| Formula | Symmetry | Theory | Remark | Formation energy [eV/atom] | experimental value |
|---|---|---|---|---|---|
| MgAg2SiTeSe3 | Cm, No. 8 | HSE06 | - | -0.56 | - |
| K2Cu2TiSe4 | C222, No. 21 | LDA | doubtful: it includes the strain energy of another functional's geometry | -0.94 | - |
| Cu3IrGa8 | Pm-3m, No. 221 | PBEsol | - | -0.17 | - |
| TaMo2Se6 | Cm, No. 8 | revTPSS | doubtful: it includes the strain energy of another functional's geometry | -0.74 | - |
| Ga2InAs2Sb | P3m1 | GAM | - | -0.14 | - |
| TiNb3C4 | Pmm2, No. 25 | r2SCAN+D3(BJ)-ATM | doubtful: it includes the strain energy of another functional's geometry | -0.38 | - |
| As2TeSeBr2 | Pm, No. 6 | rev-vdW-DF2 | - | -0.37 | - |
| Sr12Ag2InGa | Cmmm, No. 65 | r2SCAN | - | -0.19 | - |
| RbK2Ag3C6 | C2/m, No. 12 | MACE-MPA-0 (machine-learned potential) | - | 0.27 | - |
| Mg8Te3Se5 | Cm | rVV10 | - | -1.01 | - |
| In3RbNa2BiAs | P3m1, No. 156 | HSE06 | doubtful: it includes the strain energy of another functional's geometry | -0.17 | - |
| CoAg2Cu2 | I4/mmm, No. 139 | LDA | - | 0.17 | - |
| Au3Sn | Fm-3m, No. 225 | BEEF-vdW | - | -0.03 | - |
| α-Zn3P2 | P42/nmc | PBEsol | - | -0.16 | formation enthalpy = -173 kJ/mol (give or take 0.022, from black phosphorus, at 298 K, from electromotive forces of galvanic cells) |
| Zr4RuSi4 | C2/m | OFR2 | doubtful: it includes the strain energy of another functional's geometry | -0.93 | - |
| Cs6TaNbPo8 | P-43m, No. 215 | r2SCAN | - | -0.79 | - |